WRu<sub>3</sub> (space group Pm-3m) / GGA-PBE / volume: 14.4 Å³ per atom
YMg3Si2 (space group P6/mmm), at 0.5 GPa / PET-MAD-S 1.6 (machine-learned potential) / volume: 20.5 Å³ per atom
ordered GaP<sub>0.75</sub>As<sub>0.25</sub> (space group P-4m2), biaxial ε<sub>∥</sub> = -2.4%, (001) plane / GFN1-xTB (tight binding) / volume: 22.3 Å³ per atom
Ag3Sb (space group Pmmn) / GGA-PBEsol / volume: 18.6 Å³ per atom [measured: volume 19.03 Å³/atom (diffraction)]
C<sub>5</sub>Si<sub>7</sub> (space group Cm) / GGA-PBE / volume: 12.9 Å³ per atom
Ca<sub>6</sub>AuMg (space group C2/m) / GGA-PBE / volume: 34.8 Å³ per atom
La<sub>3</sub>AlC (space group Pm-3m) / GGA-PBEsol / volume: 27.0 Å³ per atom
B2 CoTi / PET-OMat-S (machine-learned potential) / volume: 13.3 Å³ per atom
BaSrTi<sub>2</sub>O<sub>6</sub> (space group P4mm) / GGA-PBE / volume: 12.8 Å³ per atom
Zr<sub>2</sub>Ti<sub>2</sub>NbN<sub>5</sub> (space group Immm), external pressure of 16 GPa / LAK / volume: 10.6 Å³ per atom
CsBiF4 (space group R-3m), at 6 GPa / rev-vdW-DF2 / volume: 18.4 Å³ per atom
orthorhombic MgSiN<sub>2</sub>, biaxial ε<sub>∥</sub> = +2%, (010) plane / DFT-LDA / volume: 10.7 Å³ per atom